Sc4Te2Se [R-3m] by PBEsol => density of states within about 0.2 eV of the Fermi level 1.003 states/eV per atom
In2PSb [P3m1], P = 2 GPa by PBE => density of states within about 0.2 eV of the Fermi level 0.039 states/eV per atom
L12 Pt3Sn [Pm-3m], at 4 GPa by LDA => density of states within about 0.2 eV of the Fermi level 0.284 states/eV per atom, mean Fermi velocity 3.252 10⁵ m/s
In2LiGe [F-43m] by PBE (remark: doubtful) => density of states within about 0.2 eV of the Fermi level 0.533 states/eV per atom, mean Fermi velocity 7.374 10⁵ m/s
Zr2PtAg [P4/mmm], in the Zr2PtCu lattice by PBEsol+SOC => density of states within about 0.2 eV of the Fermi level 0.940 states/eV per atom, mean Fermi velocity 4.022 10⁵ m/s
RbWN2F [P4/mmm] by PBEsol => density of states within about 0.2 eV of the Fermi level 0.317 states/eV per atom
bcc cobalt by PBEsol => density of states within about 0.2 eV of the Fermi level 1.494 states/eV per atom, mean Fermi velocity 3.208 10⁵ m/s, spin polarisation near the Fermi level -79.98 %, largest spin moment on one atom 1.788 μB [experiment: Co (Im-3m): ordered moment = 1.7 μB (film, for Co)]
TaNb2HfC3 [R3m] by PBE => density of states within about 0.2 eV of the Fermi level 0.457 states/eV per atom
NiCu [P-3m1], on the lattice of NiPt by LDA => density of states within about 0.2 eV of the Fermi level 1.344 states/eV per atom, mean Fermi velocity 2.259 10⁵ m/s, spin polarisation near the Fermi level -66.27 %, largest spin moment on one atom 0.513 μB
TaNbAsP [Pmm2], +0.8% uniaxial strain along [010] by PBEsol => density of states within about 0.2 eV of the Fermi level 0.148 states/eV per atom, energy relative to the unstrained cell 0.659 meV/atom, uniaxial stress, positive in tension 1.708 GPa
SiGe2C [P3m1] by vdW-DF (remark: doubtful: it relaxed to a cell whose proportions differ from the given one's by over 8%) => density of states within about 0.2 eV of the Fermi level 0.403 states/eV per atom, mean Fermi velocity 6.133 10⁵ m/s
HfTaTi2Si4 [Pmmm] by PBEsol => density of states within about 0.2 eV of the Fermi level 0.561 states/eV per atom
MoAg [Cmmm], -1% axial strain in the [001] direction by PBEsol => density of states within about 0.2 eV of the Fermi level 0.712 states/eV per atom, mean Fermi velocity 5.617 10⁵ m/s, energy relative to the unstrained cell 1.042 meV/atom, uniaxial stress, positive in tension -1.970 GPa
SrInCrO4 [I4mm] by rSCAN (remark: not the ground state) => density of states within about 0.2 eV of the Fermi level 0.105 states/eV per atom, spin polarisation near the Fermi level 99.68 %, largest spin moment on one atom 2.745 μB
NbWCN [P3m1] by PBEsol => density of states within about 0.2 eV of the Fermi level 0.139 states/eV per atom
Ir2PtPdSi4 [Pm], in the Ir2PtCoSi4 lattice by LDA => density of states within about 0.2 eV of the Fermi level 0.220 states/eV per atom